Calculated properties

We ran DD-r2SCANH on GeSiN2O (space group Pc) and found that its calculated widest band gap in the vicinity of the Fermi level is 5.783 eV and its calculated E_gap (HOMO-LUMO) is 5.783 eV.
When alpha-gallium(III) oxide (space group R-3c) is calculated with LDA, the calculated widest band gap in the vicinity of the Fermi level is 2.691 eV and the calculated E_gap (HOMO-LUMO) is 2.691 eV. Measurements on Ga2O3 (R-3c) find a band gap of 5.1 eV (α, corundum).
When aluminum oxide (Al2O3) (space group Cm) is calculated with evGW0@r2SCAN, the calculated widest band gap in the vicinity of the Fermi level is 7.647 eV and the calculated E_gap (HOMO-LUMO) is 7.647 eV. When Al2O3 (sapphire, R-3c) is measured, the band gap is 9.25 eV.
When Ni substituting for Li in FrLiWO4 (space group I-4) (1 in 4) is calculated with r2SCAN0, the calculated widest band gap in the vicinity of the Fermi level is 3.015 eV, the calculated E_gap (HOMO-LUMO) is 3.015 eV, the total magnetization of the cell is 1 μB and the largest atomic spin magnetic moment is 0.982 μB.
When a neutral Cu-site vacancy in SrCuInSe3 (space group P21/m) (24-atom cell) is calculated with r2SCAN+D3(BJ), the calculated widest band gap in the vicinity of the Fermi level is 0.903 eV and the calculated E_gap (HOMO-LUMO) is 0.000 eV.
We ran HSE06 on Hg substituting for Cd in Na2CdSTe (space group P3m1) (1 in 9) and found that its calculated widest band gap in the vicinity of the Fermi level is 2.037 eV and its calculated E_gap (HOMO-LUMO) is 2.037 eV.
When O substituting for F (next to 2 Ni and 1 Zn) in SrNi2ZnF8 (space group Cmmm) (1 in 32) is calculated with DSH, the calculated widest band gap in the vicinity of the Fermi level is 7.981 eV, the calculated E_gap (HOMO-LUMO) is 7.981 eV, the total magnetization of the cell is 17 μB and the largest atomic spin magnetic moment is 1.879 μB.
When Ca5CoO6 (space group C2/m) is calculated with HISS, the calculated widest band gap in the vicinity of the Fermi level is 5.536 eV, the calculated E_gap (HOMO-LUMO) is 5.536 eV and the largest atomic spin magnetic moment is 2.764 μB.
We ran r2SCAN on a substitutional Cr impurity at the Mo site in La2MoO6 (space group P21/c) (1 in 4) and found that its calculated widest band gap in the vicinity of the Fermi level is 1.308 eV and its calculated E_gap (HOMO-LUMO) is 1.289 eV. In experiments on undoped La2MoO6 (I-42m), the band gap is 3.65 eV (powder, absorption edge from reflection spectrum).
We ran HSE06 on a substitutional As impurity at the C site in magnesium cyanamide (MgCN2) (space group R-3m) (1 in 8) and found that its calculated widest band gap in the vicinity of the Fermi level is 1.565 eV, its calculated E_gap (HOMO-LUMO) is 1.565 eV, its total magnetization of the cell is 1 μB and its largest atomic spin magnetic moment is 0.236 μB.
When a substitutional Sb impurity at the Si site in akimotoite (magnesium metasilicate) (space group R-3) (1 in 8) is calculated with HSE06, the calculated widest band gap in the vicinity of the Fermi level is 3.477 eV, the calculated E_gap (HOMO-LUMO) is 1.559 eV, the total magnetization of the cell is 1 μB and the largest atomic spin magnetic moment is 0.369 μB. Experiment gives undoped MgSiO3 (enstatite, Pbca) a band gap of 8.8 eV (300 K, normal-incidence specular reflectance).
We ran HSE06 on Ba2ZrTiO6 (space group Fm-3m) and found that its calculated widest band gap in the vicinity of the Fermi level is 3.909 eV and its calculated E_gap (HOMO-LUMO) is 3.909 eV. Experiment gives Ba2ZrTiO6 (alloy, Pm-3m) a band gap of 3.3 eV (diffuse reflectance).
When a substitutional Te impurity at the S site in Mg3SSe2 (space group Cc) (1 in 6) is calculated with HSE06, the calculated widest band gap in the vicinity of the Fermi level is 3.451 eV and the calculated E_gap (HOMO-LUMO) is 3.451 eV.
When a neutral La antisite on the Ga site in rhombohedral lanthanum gallate (space group R-3c) (30-atom cell) is calculated with r2SCAN0, the calculated widest band gap in the vicinity of the Fermi level is 6.381 eV and the calculated E_gap (HOMO-LUMO) is 6.381 eV. As measured, undoped LaGaO3 (Pnma) has a band gap of 4.4 eV.
When a neutral Ba-site vacancy in barium zincate (BaZnO2) (space group Cmcm) (32-atom cell) is calculated with PBEsol+D3(BJ), the calculated widest band gap in the vicinity of the Fermi level is 2.456 eV and the calculated E_gap (HOMO-LUMO) is 0.000 eV.
When a substitutional F impurity at the Cl site (site 4 of 4) in KMo2O2Cl7 (space group C2/c) (1 in 14) is calculated with PBEsol0, the calculated widest band gap in the vicinity of the Fermi level is 3.265 eV, the calculated E_gap (HOMO-LUMO) is 3.265 eV, the total magnetization of the cell is 4 μB and the largest atomic spin magnetic moment is 0.468 μB.